Relaxed structures from a DFT study of Pt on As's site in As2Se3 (P21/c)

They can include metastable forms and reference structures, such as a clean host or a free molecule. Learned potentials proposed many of the starting structures, and made any amorphous part.

A periodic cell (As23PtSe36, charge +1), relaxed in r2SCAN+rVV10 with forces of up to 0.21 eV/Å left:
60
Lattice="0 9.9959 0 0.1042 0 12.0943 12.9675 0 0.0064" pbc="T T T"
As 3.82 6.778 0.134
As 12.557 6.827 0.104
As 8.215 6.792 0.176
Se 4.487 8.825 1.188
Se 0.147 8.887 1.214
Se 8.856 8.829 1.269
Se 6.203 1.972 1.494
Se 10.522 2.246 1.499
Se 1.764 2.098 1.592
Se 6.634 5.903 1.826
Se 11.063 5.902 1.782
Se 2.286 5.956 1.839
As 10.532 7.998 2.801
As 6.008 7.988 2.866
As 1.734 8.074 2.861
As 8.934 3.275 3.04
As 4.764 2.999 3.196
As 0.371 3.188 3.295
Se 4.168 0.888 4.187
Se 12.463 1.171 4.322
Se 8.984 1.183 4.383
Se 9.162 6.794 4.539
Se 0.338 7.014 4.563
Se 4.613 6.952 4.573
Se 10.218 4.319 4.834
Se 2.053 3.834 4.911
Se 6.364 3.776 4.873
As 7.068 1.732 5.888
As 2.653 1.754 5.908
Pt 10.77 2.006 5.917
As 6.055 8.129 6.172
As 10.559 8.095 6.235
As 1.713 8.231 6.188
Se 11.181 6.015 7.272
Se 6.696 6.099 7.268
Se 2.367 6.183 7.255
Se 8.642 2.818 7.424
Se 12.525 2.79 7.433
Se 4.116 2.922 7.506
Se 8.94 8.956 7.836
Se 0.134 9.04 7.866
Se 4.574 9.056 7.872
As 8.304 6.882 8.903
As 3.94 6.97 8.917
As 12.69 6.918 8.952
As 7.071 1.815 9.286
As 2.758 1.931 9.26
As 11.308 1.866 9.292
Se 6.516 4.008 10.159
Se 10.709 4.043 10.168
Se 2.195 4.052 10.262
Se 2.552 8.035 10.618
Se 6.932 7.953 10.617
Se 11.211 7.967 10.597
Se 4.41 1.145 10.869
Se 12.949 1.19 10.95
Se 8.564 1.147 11.017
As 4.997 3.216 11.925
As 0.584 3.275 11.931
As 9.197 3.308 11.906

A periodic cell (As23PtSe36, charge +3), relaxed in r2SCAN+rVV10 with forces of up to 0.15 eV/Å left:
60
Lattice="0 9.9959 0 0.1042 0 12.0943 12.9675 0 0.0064" pbc="T T T"
As 3.731 6.782 0.146
As 12.514 6.818 0.119
As 8.139 6.792 0.185
Se 4.358 8.819 1.234
Se 8.768 8.811 1.333
Se 12.942 8.884 1.301
Se 6.3 1.962 1.472
Se 10.562 2.252 1.513
Se 1.861 2.033 1.561
Se 2.179 5.945 1.84
Se 6.538 5.9 1.81
Se 10.989 5.877 1.773
As 10.488 7.977 2.799
As 1.637 8.047 2.885
As 5.918 7.973 2.877
As 8.931 3.279 3.025
As 4.849 2.99 3.183
As 0.445 3.089 3.263
Se 4.283 0.876 4.192
Se 12.487 1.119 4.329
Se 8.999 1.187 4.361
Se 9.116 6.727 4.589
Se 4.532 6.944 4.599
Se 0.261 6.971 4.604
Se 6.439 3.803 4.844
Se 10.283 4.425 4.768
Se 2.102 3.774 4.883
As 2.764 1.712 5.911
As 7.11 1.762 5.898
Pt 10.791 2.045 5.853
As 5.983 8.135 6.18
As 1.639 8.225 6.197
As 10.534 8.078 6.268
Se 8.733 2.893 7.347
Se 6.584 6.118 7.32
Se 2.291 6.186 7.286
Se 12.545 2.81 7.372
Se 11.062 5.993 7.368
Se 4.197 2.957 7.468
Se 8.886 8.961 7.825
Se 13.005 9.046 7.868
Se 4.493 9.078 7.87
As 8.226 6.908 8.922
As 3.861 7.008 8.941
As 12.662 6.932 8.97
As 2.888 1.921 9.24
As 7.143 1.848 9.262
As 11.363 1.96 9.303
Se 6.635 4.036 10.173
Se 10.815 4.11 10.228
Se 2.315 4.022 10.286
Se 11.147 7.931 10.625
Se 6.862 7.978 10.647
Se 2.469 8.071 10.648
Se 4.635 1.131 10.772
Se 0.094 1.19 10.834
Se 8.716 1.155 10.93
As 0.679 3.24 11.934
As 5.092 3.206 11.905
As 9.243 3.307 11.899

A periodic cell (As23PtSe36, charge +3, atomic moments summing to 1.4 μB), relaxed in r2SCAN+rVV10 with forces of up to 0.10 eV/Å left:
60
Lattice="0 9.9959 0 0.1042 0 12.0943 12.9675 0 0.0064" pbc="T T T"
As 3.756 6.784 0.14
As 12.525 6.814 0.11
As 8.167 6.782 0.172
Se 4.419 8.825 1.202
Se 8.847 8.801 1.292
Se 12.912 8.873 1.312
Se 6.285 1.976 1.507
Se 10.522 2.247 1.494
Se 1.824 2.035 1.569
Se 11.011 5.827 1.766
Se 6.58 5.897 1.816
Se 2.201 5.955 1.832
As 10.527 7.935 2.774
As 5.954 7.98 2.864
As 1.658 8.054 2.877
As 8.895 3.254 2.991
As 4.805 3.002 3.197
As 0.448 3.14 3.273
Se 4.255 0.875 4.187
Se 12.465 1.181 4.344
Se 8.986 1.204 4.375
Se 9.127 6.734 4.589
Se 0.304 6.965 4.586
Se 4.559 6.962 4.582
Se 10.262 4.449 4.735
Se 2.11 3.79 4.902
Se 6.395 3.808 4.862
As 2.746 1.714 5.908
As 7.083 1.772 5.904
Pt 10.745 2.105 5.874
As 6.002 8.148 6.17
As 1.675 8.211 6.191
As 10.589 8.079 6.265
Se 8.708 2.9 7.348
Se 11.12 5.984 7.334
Se 6.637 6.132 7.297
Se 2.323 6.178 7.284
Se 12.533 2.752 7.396
Se 4.177 2.939 7.491
Se 8.951 8.964 7.825
Se 13.027 9.018 7.857
Se 4.512 9.077 7.868
As 8.27 6.914 8.912
As 3.89 6.998 8.938
As 12.68 6.908 8.974
As 2.89 1.894 9.254
As 7.048 1.871 9.311
As 11.308 1.918 9.313
Se 6.575 4.076 10.197
Se 10.762 4.096 10.173
Se 2.291 3.987 10.287
Se 11.161 7.925 10.609
Se 6.897 7.976 10.632
Se 2.493 8.068 10.644
Se 4.679 1.136 10.775
Se 12.96 1.181 10.921
Se 8.619 1.156 10.981
As 0.646 3.246 11.938
As 5.069 3.221 11.946
As 9.209 3.318 11.876

A periodic cell (As23PtSe36, charge -1), relaxed in r2SCAN+rVV10 with forces of up to 0.19 eV/Å left:
60
Lattice="0 9.9959 0 0.1042 0 12.0943 12.9675 0 0.0064" pbc="T T T"
As 9.132 3.166 0.053
As 8.065 6.715 0.125
As 3.737 6.774 0.099
As 12.367 6.765 0.085
Se 0.037 8.829 1.106
Se 4.423 8.818 1.144
Se 8.71 8.764 1.176
Se 2.006 2 1.33
Se 6.259 1.858 1.53
Se 10.611 1.91 1.592
Se 6.532 5.877 1.832
Se 10.898 5.885 1.834
Se 2.179 5.955 1.777
As 5.963 8.004 2.828
As 10.282 7.983 2.847
As 1.615 8.109 2.793
As 0.567 2.922 3.04
As 4.79 2.899 3.216
As 9.511 2.836 3.562
Se 0.051 0.774 3.959
Se 8.541 0.762 4.326
Se 4.057 0.857 4.302
Se 4.541 7.008 4.54
Se 0.222 7.098 4.521
Se 2.235 3.985 4.577
Se 8.92 6.921 4.569
Se 6.368 3.723 4.856
Se 11.056 3.402 5.282
As 2.491 2.041 5.884
As 7.025 1.708 5.969
Pt 12.89 2.022 6.028
As 5.97 8.203 6.143
As 10.266 8.257 6.146
As 1.579 8.366 6.125
Se 6.61 6.146 7.2
Se 10.995 6.208 7.18
Se 2.226 6.292 7.154
Se 8.468 2.914 7.538
Se 4.001 3.075 7.522
Se 12.989 9.195 7.82
Se 8.739 9.043 7.884
Se 4.472 9.088 7.851
Se 12.992 3.484 7.973
As 3.819 6.987 8.837
As 8.192 6.911 8.871
As 12.513 7.038 8.872
As 11.413 2.233 9.246
As 7.091 1.955 9.302
As 2.64 2.104 9.288
Se 6.496 4.045 10.319
Se 2.323 4.21 10.409
Se 10.683 4.195 10.465
Se 6.786 7.928 10.591
Se 2.458 8.016 10.577
Se 11.074 8.023 10.588
Se 4.294 1.171 10.842
Se 12.917 1.296 10.916
Se 8.694 1.16 10.952
As 4.977 3.132 12.027
As 0.683 3.311 11.973

A periodic cell (As23PtSe36, charge -3), relaxed in r2SCAN+rVV10 with forces of up to 0.12 eV/Å left:
60
Lattice="0 9.9959 0 0.1042 0 12.0943 12.9675 0 0.0064" pbc="T T T"
As 9.119 3.164 0.05
As 3.776 6.755 0.121
As 12.358 6.761 0.104
As 7.983 6.717 0.16
Se 0.076 8.817 1.119
Se 8.691 8.802 1.148
Se 4.267 8.856 1.142
Se 6.518 1.825 1.324
Se 1.924 1.906 1.339
Se 10.61 1.952 1.597
Se 2.218 5.908 1.817
Se 6.436 5.949 1.808
Se 10.865 5.921 1.843
As 10.246 8.041 2.826
As 1.634 8.059 2.822
As 5.855 8.272 2.863
As 4.899 2.587 3.102
As 0.622 2.831 3.175
As 9.412 2.956 3.519
Se 4.558 0.476 4.093
Se 12.999 0.738 4.149
Se 8.567 0.804 4.287
Se 0.22 7.008 4.522
Se 4.55 7.044 4.535
Se 2.484 3.634 4.559
Se 8.878 7.01 4.557
Se 6.305 3.678 4.789
Se 10.923 3.538 5.205
As 7.005 1.697 5.91
As 2.304 1.766 6.076
Pt 12.9 2.221 6.116
As 1.567 8.335 6.097
As 10.271 8.281 6.149
As 5.948 8.224 6.155
Se 2.221 6.245 7.122
Se 6.623 6.151 7.185
Se 10.978 6.226 7.189
Se 8.471 2.958 7.458
Se 3.828 3.098 7.586
Se 12.993 9.191 7.804
Se 4.438 9.046 7.876
Se 8.733 9.086 7.878
Se 0.08 3.646 8.046
As 3.789 6.928 8.833
As 8.172 6.954 8.875
As 12.518 7.044 8.872
As 7.148 1.978 9.23
As 11.396 2.384 9.208
As 2.566 2.2 9.393
Se 6.569 4.063 10.265
Se 10.696 4.296 10.5
Se 2.275 4.25 10.604
Se 2.453 7.98 10.573
Se 6.749 7.959 10.582
Se 11.088 8.028 10.603
Se 4.323 1.213 10.829
Se 8.838 1.197 10.816
Se 12.801 1.318 10.903
As 5.126 3.124 12.014
As 0.583 3.264 12.072

A periodic cell (As23PtSe36, charge -2, atomic moments summing to 0.7 μB), relaxed in r2SCAN+rVV10 with forces of up to 0.10 eV/Å left:
60
Lattice="0 9.9959 0 0.1042 0 12.0943 12.9675 0 0.0064" pbc="T T T"
As 9.127 3.175 0.05
As 3.736 6.762 0.112
As 12.352 6.767 0.104
As 8.001 6.727 0.155
Se 0.046 8.825 1.124
Se 4.286 8.841 1.155
Se 8.69 8.79 1.168
Se 1.972 1.932 1.324
Se 6.431 1.829 1.393
Se 10.621 1.94 1.582
Se 2.177 5.919 1.796
Se 6.457 5.95 1.841
Se 10.866 5.903 1.842
As 10.253 8.014 2.841
As 1.613 8.068 2.816
As 5.859 8.151 2.852
As 0.611 2.861 3.098
As 4.881 2.669 3.159
As 9.465 2.909 3.512
Se 0.045 0.766 4.084
Se 4.445 0.597 4.192
Se 8.605 0.798 4.321
Se 0.208 7.033 4.531
Se 2.39 3.779 4.556
Se 4.526 7.015 4.551
Se 8.88 6.974 4.566
Se 6.361 3.712 4.801
Se 11.019 3.547 5.176
As 7.032 1.722 5.927
As 2.37 1.89 5.981
Pt 12.85 2.158 6.105
As 5.944 8.216 6.149
As 1.566 8.335 6.11
As 10.255 8.264 6.154
Se 2.218 6.256 7.143
Se 6.603 6.153 7.202
Se 10.969 6.213 7.198
Se 8.502 2.968 7.479
Se 3.909 3.081 7.541
Se 12.989 9.175 7.817
Se 4.436 9.062 7.865
Se 8.725 9.063 7.887
Se 12.991 3.597 8.028
As 3.795 6.952 8.842
As 8.163 6.936 8.887
As 12.501 7.035 8.883
As 7.151 1.995 9.237
As 11.379 2.323 9.226
As 2.653 2.119 9.349
Se 6.553 4.07 10.284
Se 2.312 4.202 10.498
Se 10.686 4.259 10.491
Se 2.438 7.995 10.577
Se 6.75 7.958 10.597
Se 11.068 8.024 10.604
Se 4.364 1.187 10.825
Se 8.773 1.19 10.872
Se 12.844 1.304 10.896
As 5.093 3.129 12.018
As 0.638 3.271 12.015

A periodic cell (As23PtSe36, atomic moments summing to 0.7 μB), relaxed in r2SCAN+rVV10 with forces of up to 0.17 eV/Å left:
60
Lattice="0 9.9959 0 0.1042 0 12.0943 12.9675 0 0.0064" pbc="T T T"
As 12.472 6.773 0.148
As 3.794 6.709 0.169
As 8.199 6.819 0.187
Se 0.154 8.844 1.165
Se 4.452 8.781 1.176
Se 8.825 8.894 1.212
Se 10.564 2.248 1.448
Se 6.186 1.947 1.479
Se 1.826 2.029 1.465
Se 2.253 5.92 1.879
Se 6.679 5.928 1.887
Se 10.965 5.963 1.876
As 10.444 8.116 2.844
As 6.005 8.024 2.867
As 1.69 8.057 2.865
As 9.024 3.252 3.093
As 4.801 2.936 3.22
As 0.404 2.889 3.283
Se 4.182 0.833 4.209
Se 12.785 0.79 4.292
Se 9.189 1.162 4.422
Se 0.293 7.01 4.58
Se 4.64 6.966 4.587
Se 8.996 7.161 4.584
Se 6.436 3.703 4.867
Se 2.041 3.757 4.862
Se 10.307 4.218 4.89
Pt 11.13 2.066 5.686
As 2.673 1.718 5.923
As 7.187 1.69 5.907
As 1.716 8.223 6.177
As 6.033 8.188 6.199
As 10.45 8.25 6.245
Se 6.727 6.146 7.239
Se 11.098 6.145 7.229
Se 2.362 6.157 7.222
Se 12.667 2.982 7.366
Se 4.133 2.915 7.508
Se 8.431 2.898 7.586
Se 0.225 9.045 7.916
Se 4.531 9.026 7.922
Se 8.891 9.036 7.943
As 3.924 6.91 8.912
As 8.284 6.915 8.926
As 12.632 6.929 8.939
As 11.325 1.971 9.117
As 2.695 1.964 9.238
As 6.951 1.894 9.292
Se 10.693 4.093 10.106
Se 6.372 4.035 10.239
Se 2.167 4.086 10.253
Se 2.523 7.936 10.631
Se 6.87 7.946 10.635
Se 11.188 7.963 10.615
Se 12.887 1.227 10.847
Se 4.231 1.139 10.929
Se 8.561 1.204 10.959
As 0.574 3.265 11.92
As 9.224 3.318 11.876
As 4.882 3.189 11.983

A periodic cell (As23PtSe36, charge +2, atomic moments summing to 0.7 μB), relaxed in r2SCAN+rVV10 with forces of up to 0.13 eV/Å left:
60
Lattice="0 9.9959 0 0.1042 0 12.0943 12.9675 0 0.0064" pbc="T T T"
As 3.82 6.773 0.128
As 12.588 6.815 0.123
As 8.239 6.798 0.17
Se 4.497 8.815 1.186
Se 0.168 8.888 1.212
Se 8.886 8.832 1.268
Se 6.208 2.006 1.495
Se 10.486 2.286 1.516
Se 1.739 2.1 1.598
Se 2.298 5.943 1.839
Se 6.657 5.912 1.821
Se 11.081 5.897 1.795
As 10.561 8.003 2.795
As 6.018 7.992 2.868
As 1.754 8.063 2.858
As 8.877 3.296 3.035
As 4.741 3.021 3.192
As 0.356 3.213 3.291
Se 4.173 0.889 4.169
Se 12.386 1.222 4.33
Se 8.916 1.207 4.38
Se 9.152 6.816 4.532
Se 0.354 6.998 4.559
Se 4.623 6.959 4.573
Se 10.136 4.409 4.827
Se 2.035 3.816 4.925
Se 6.324 3.812 4.873
As 2.691 1.735 5.909
As 7.003 1.758 5.894
Pt 10.674 2.058 5.907
As 6.06 8.137 6.174
As 10.603 8.067 6.235
As 1.732 8.217 6.178
Se 11.164 5.979 7.31
Se 6.707 6.112 7.269
Se 2.389 6.176 7.252
Se 12.466 2.718 7.411
Se 8.6 2.842 7.416
Se 4.13 2.923 7.51
Se 8.992 8.941 7.831
Se 0.135 9.015 7.852
Se 4.581 9.06 7.879
As 8.315 6.881 8.908
As 3.953 6.973 8.92
As 12.723 6.906 8.958
As 7.042 1.802 9.296
As 2.785 1.907 9.263
As 11.252 1.886 9.333
Se 6.52 4.01 10.154
Se 10.687 4.074 10.156
Se 2.18 4.022 10.261
Se 11.232 7.929 10.604
Se 2.552 8.034 10.616
Se 6.947 7.96 10.618
Se 4.451 1.139 10.87
Se 12.904 1.191 10.948
Se 8.581 1.139 11.012
As 4.995 3.231 11.916
As 0.565 3.278 11.935
As 9.157 3.312 11.885

A periodic cell (As23PtSe36, charge +1), relaxed in r2SCAN+rVV10 with forces of up to 0.12 eV/Å left:
60
Lattice="0 9.9959 0 0.1042 0 12.0943 12.9675 0 0.0064" pbc="T T T"
As 3.771 6.786 0.164
As 8.052 6.793 0.182
As 12.58 6.567 0.325
Se 0.039 8.79 1.094
Se 8.799 8.834 1.169
Se 4.418 8.858 1.176
Se 1.798 1.967 1.334
Se 6.309 2.042 1.44
Se 10.592 2.139 1.486
Se 2.288 6.006 1.94
Se 6.55 5.967 1.898
Se 10.94 5.878 1.999
As 1.649 8.16 2.836
As 5.972 8.093 2.872
As 10.343 8.053 2.874
As 0.51 3.004 3.139
As 4.949 3.025 3.242
As 9.15 3.084 3.226
Se 8.555 0.907 4.131
Se 12.932 0.873 4.123
Se 4.386 0.901 4.236
Se 8.936 7.048 4.61
Se 0.291 7.084 4.568
Se 4.577 7.07 4.592
Se 2.143 3.767 4.778
Se 10.714 3.722 4.933
Se 6.499 3.801 4.938
As 11.385 1.613 5.863
As 2.764 1.74 5.878
As 7.188 1.706 5.921
As 10.401 8.192 6.216
As 1.654 8.28 6.224
As 5.987 8.253 6.211
Se 11.049 6.096 7.196
Se 2.348 6.184 7.181
Se 6.673 6.209 7.251
Se 4.132 2.94 7.516
Se 12.662 2.75 7.554
Se 8.705 2.975 7.638
Se 4.486 9.07 7.945
Se 8.889 9.099 7.921
Se 0.123 9 8.004
As 12.72 6.748 8.814
As 3.872 6.942 8.913
As 8.211 7.013 8.928
Pt 10.859 2.131 9.125
As 2.723 1.927 9.236
As 7.13 2.043 9.275
Se 2.095 4.036 10.201
Se 6.514 4.125 10.268
Se 10.772 4.375 10.262
Se 2.449 7.952 10.627
Se 6.815 8.049 10.648
Se 12.539 1.285 10.699
Se 9.073 1.464 10.719
Se 11.105 7.245 10.659
Se 4.353 1.194 10.885
As 0.482 3.21 11.848
As 4.953 3.241 11.958
As 9.348 3.512 12.076

A periodic cell (As23PtSe36, charge +3), relaxed in r2SCAN+rVV10 with forces of up to 0.24 eV/Å left:
60
Lattice="0 9.9959 0 0.1042 0 12.0943 12.9675 0 0.0064" pbc="T T T"
As 9.205 3.702 0.099
As 3.752 6.803 0.169
As 7.966 6.845 0.176
As 12.564 6.457 0.396
Se 12.962 8.691 1.107
Se 1.706 1.925 1.161
Se 8.793 8.814 1.224
Se 4.326 8.876 1.217
Se 6.399 2.106 1.45
Se 10.634 2.183 1.417
Se 2.286 5.938 1.934
Se 6.477 5.996 1.9
Se 10.851 5.791 2.032
As 1.63 8.064 2.849
As 10.311 7.98 2.921
As 5.91 8.112 2.892
As 0.453 2.891 3.103
As 5.087 3.09 3.264
As 9.359 3.058 3.346
Se 12.958 0.701 4.065
Se 8.747 0.882 4.225
Se 4.598 0.934 4.25
Se 0.274 6.973 4.576
Se 4.545 7.069 4.624
Se 2.125 3.661 4.718
Se 8.879 6.991 4.651
Se 6.72 3.834 4.904
Se 11.021 3.579 5.081
As 11.408 1.314 5.792
As 2.898 1.682 5.836
As 7.215 1.704 5.927
As 10.364 8.135 6.236
As 1.66 8.178 6.19
As 5.939 8.285 6.232
Se 2.327 6.113 7.212
Se 10.987 6.051 7.252
Se 6.623 6.259 7.289
Se 4.255 2.984 7.434
Se 8.548 3.17 7.689
Se 12.597 2.66 7.811
Se 8.896 9.124 7.932
Se 0.123 8.906 7.967
Se 4.398 9.073 7.953
As 12.736 6.676 8.806
As 3.839 6.946 8.943
Pt 10.445 2.279 9.044
As 8.147 7.083 8.966
As 2.948 1.965 9.214
As 6.915 2.19 9.309
Se 12.596 1.487 9.942
Se 2.249 4.069 10.192
Se 6.373 4.279 10.316
Se 10.619 4.587 10.306
Se 2.373 7.925 10.643
Se 11.088 7.157 10.725
Se 6.754 8.146 10.668
Se 8.886 1.64 10.777
Se 4.484 1.202 10.914
As 0.541 3.277 11.695
As 4.94 3.28 12.041

A periodic cell (As23PtSe36, charge -1), relaxed in r2SCAN+rVV10 with forces of up to 0.11 eV/Å left:
60
Lattice="0 9.9959 0 0.1042 0 12.0943 12.9675 0 0.0064" pbc="T T T"
As 3.75 6.678 0.146
As 8.089 6.809 0.12
As 12.366 6.774 0.131
Se 0.138 8.832 1.13
Se 4.386 8.75 1.174
Se 8.707 8.876 1.153
Se 1.814 1.905 1.499
Se 6.312 1.92 1.455
Se 10.657 2.24 1.512
Se 2.189 5.859 1.83
Se 6.612 5.926 1.847
Se 10.836 6.017 1.876
As 1.631 7.989 2.84
As 10.303 8.166 2.839
As 5.958 8.014 2.855
As 4.83 2.912 3.156
As 0.507 2.979 3.239
As 9.255 3.12 3.279
Se 4.243 0.824 4.208
Se 8.643 0.962 4.18
Se 12.89 0.932 4.379
Se 0.221 6.98 4.557
Se 4.591 6.954 4.573
Se 8.922 7.123 4.564
Se 2.208 3.781 4.81
Se 6.337 3.774 4.84
Se 10.772 3.842 5.011
As 7.046 1.72 5.856
As 2.756 1.755 5.942
As 11.467 1.85 6.203
As 1.653 8.163 6.165
As 5.986 8.176 6.178
As 10.319 8.336 6.183
Se 2.285 6.099 7.228
Se 6.72 6.15 7.227
Se 10.911 6.252 7.221
Se 4.23 2.907 7.526
Se 8.448 2.95 7.462
Se 12.845 3.11 7.749
Se 4.471 8.988 7.896
Se 0.171 9.06 7.859
Se 8.75 9.175 7.86
As 3.868 6.858 8.878
As 8.245 7.043 8.893
As 12.482 6.958 8.91
As 2.733 1.893 9.214
As 7.329 1.865 9.28
Pt 11.367 2.345 9.59
Se 10.325 4.501 10.061
Se 6.576 3.918 10.295
Se 2.223 3.986 10.28
Se 2.481 7.881 10.601
Se 6.778 8.007 10.607
Se 11.106 8.025 10.617
Se 13.054 0.911 10.655
Se 9.36 1.399 10.732
Se 4.306 1.062 10.886
As 0.53 2.949 11.789
As 4.969 3.083 11.948
As 9.251 3.505 11.971

A periodic cell (As23PtSe36, atomic moments summing to 0.7 μB), relaxed in r2SCAN+rVV10 with forces of up to 0.15 eV/Å left:
60
Lattice="0 9.9959 0 0.1042 0 12.0943 12.9675 0 0.0064" pbc="T T T"
As 3.748 6.754 0.132
As 8.111 6.78 0.146
As 12.409 6.767 0.128
Se 0.078 8.847 1.119
Se 4.413 8.802 1.181
Se 8.766 8.829 1.181
Se 1.776 2.017 1.321
Se 6.292 1.973 1.463
Se 10.626 2.073 1.522
Se 2.207 5.947 1.838
Se 6.592 5.927 1.856
Se 10.9 5.944 1.872
As 1.633 8.075 2.824
As 5.975 8.024 2.858
As 10.342 8.068 2.867
As 0.504 3 3.151
As 9.176 3.04 3.233
As 4.951 2.968 3.271
Se 12.949 0.869 4.139
Se 8.581 0.879 4.182
Se 4.364 0.854 4.267
Se 0.256 7.018 4.549
Se 4.602 6.981 4.587
Se 8.946 7.015 4.582
Se 2.163 3.76 4.78
Se 10.711 3.714 4.953
Se 6.502 3.765 4.961
As 11.432 1.627 5.914
As 2.742 1.726 5.896
As 7.211 1.686 5.97
As 1.663 8.215 6.17
As 6.014 8.188 6.189
As 10.366 8.21 6.191
Se 2.311 6.152 7.207
Se 10.999 6.156 7.24
Se 6.698 6.166 7.274
Se 4.124 2.929 7.528
Se 12.669 2.834 7.574
Se 8.731 2.974 7.664
Se 4.497 9.029 7.9
Se 0.178 9.076 7.897
Se 8.836 9.095 7.893
As 3.865 6.92 8.894
As 8.257 6.99 8.931
As 12.553 6.962 8.913
Pt 10.877 2.127 9.135
As 2.694 1.952 9.255
As 7.144 2.002 9.281
Se 2.112 4.074 10.22
Se 6.558 4.083 10.305
Se 10.647 4.377 10.408
Se 2.475 7.976 10.602
Se 6.823 8.005 10.632
Se 11.138 8.005 10.609
Se 9.072 1.341 10.7
Se 12.58 1.299 10.713
Se 4.319 1.18 10.904
As 0.445 3.27 11.831
As 4.971 3.205 11.977
As 9.305 3.372 12.086

A periodic cell (As23PtSe36, charge +2, atomic moments summing to 0.7 μB), relaxed in r2SCAN+rVV10 with forces of up to 0.20 eV/Å left:
60
Lattice="0 9.9959 0 0.1042 0 12.0943 12.9675 0 0.0064" pbc="T T T"
As 9.255 3.639 0.028
As 3.737 6.781 0.186
As 7.995 6.822 0.181
As 12.58 6.502 0.38
Se 12.97 8.744 1.097
Se 8.785 8.829 1.198
Se 4.352 8.864 1.196
Se 1.777 1.948 1.274
Se 6.37 2.088 1.428
Se 10.629 2.188 1.437
Se 6.498 5.984 1.902
Se 10.893 5.837 2.032
Se 2.254 5.982 1.962
As 10.332 8.03 2.893
As 1.61 8.137 2.853
As 5.915 8.103 2.885
As 0.504 2.957 3.118
As 5.049 3.065 3.252
As 9.199 3.076 3.251
Se 12.933 0.799 4.057
Se 8.602 0.888 4.103
Se 4.526 0.926 4.253
Se 8.916 7.045 4.642
Se 0.254 7.051 4.588
Se 4.537 7.071 4.618
Se 2.148 3.714 4.753
Se 6.64 3.827 4.926
Se 10.793 3.676 4.97
As 11.363 1.492 5.777
As 2.841 1.708 5.852
As 7.229 1.695 5.908
As 1.633 8.247 6.231
As 10.4 8.178 6.241
As 5.941 8.272 6.231
Se 2.293 6.145 7.206
Se 11.035 6.074 7.224
Se 6.639 6.24 7.274
Se 4.179 2.957 7.48
Se 12.632 2.555 7.565
Se 8.719 3.058 7.643
Se 8.891 9.103 7.939
Se 0.124 8.98 8.04
Se 4.416 9.049 7.966
As 12.739 6.724 8.814
As 3.827 6.919 8.939
As 8.167 7.044 8.955
Pt 10.714 2.189 9.084
As 2.825 1.912 9.22
As 7.081 2.131 9.262
Se 2.11 4.004 10.174
Se 6.482 4.213 10.264
Se 10.735 4.51 10.275
Se 12.5 1.327 10.554
Se 9.01 1.581 10.741
Se 11.085 7.166 10.704
Se 2.391 7.927 10.651
Se 6.764 8.094 10.663
Se 4.431 1.215 10.895
As 0.482 3.209 11.8
As 4.973 3.278 11.973

A periodic cell (As23PtSe36, charge -3), relaxed in r2SCAN+rVV10 with forces of up to 0.10 eV/Å left:
60
Lattice="0 9.9959 0 0.1042 0 12.0943 12.9675 0 0.0064" pbc="T T T"
As 12.281 6.753 0.131
As 3.594 6.67 0.204
As 8.085 6.815 0.158
Se 8.669 8.921 1.145
Se 4.32 8.765 1.165
Se 12.831 8.934 1.201
Se 2.117 1.894 1.361
Se 6.359 1.976 1.409
Se 10.663 2.008 1.588
Se 6.556 5.923 1.844
Se 2.046 5.993 1.861
Se 10.755 6.015 1.883
As 5.882 8.038 2.831
As 10.266 8.178 2.836
As 1.408 8.36 2.906
As 0.647 2.664 3.134
As 4.756 2.873 3.105
As 9.245 2.991 3.336
Se 0.215 0.602 4.216
Se 4.312 0.78 4.169
Se 8.528 0.865 4.258
Se 4.499 6.977 4.554
Se 0.161 7.067 4.59
Se 8.853 7.095 4.557
Se 2.265 3.711 4.7
Se 6.283 3.774 4.799
Se 10.735 3.768 5.033
As 6.87 1.722 5.842
As 2.645 1.724 5.933
As 1.592 8.19 6.209
As 5.912 8.162 6.175
As 10.284 8.215 6.182
As 11.274 1.855 6.602
Se 2.233 6.109 7.237
Se 6.598 6.131 7.253
Se 10.858 6.159 7.295
Se 0.246 2.965 7.4
Se 8.348 2.967 7.359
Se 4.144 2.913 7.502
Se 4.404 9.01 7.899
Se 0.088 9.066 7.911
Se 8.704 9.073 7.86
As 3.779 6.901 8.921
As 8.163 6.979 8.923
Pt 11.515 2.129 8.984
As 12.411 6.988 8.959
As 2.74 1.942 9.258
As 7.36 1.946 9.266
Se 2.295 4.088 10.24
Se 6.678 4.022 10.273
Se 9.592 1.453 10.352
Se 2.385 7.942 10.621
Se 6.744 7.984 10.636
Se 11.074 8.133 10.635
Se 11.204 4.516 10.734
Se 4.423 1.153 10.836
Se 12.985 1.258 10.86
As 0.707 3.2 11.945
As 5.058 3.177 11.919
As 9.588 3.341 11.97
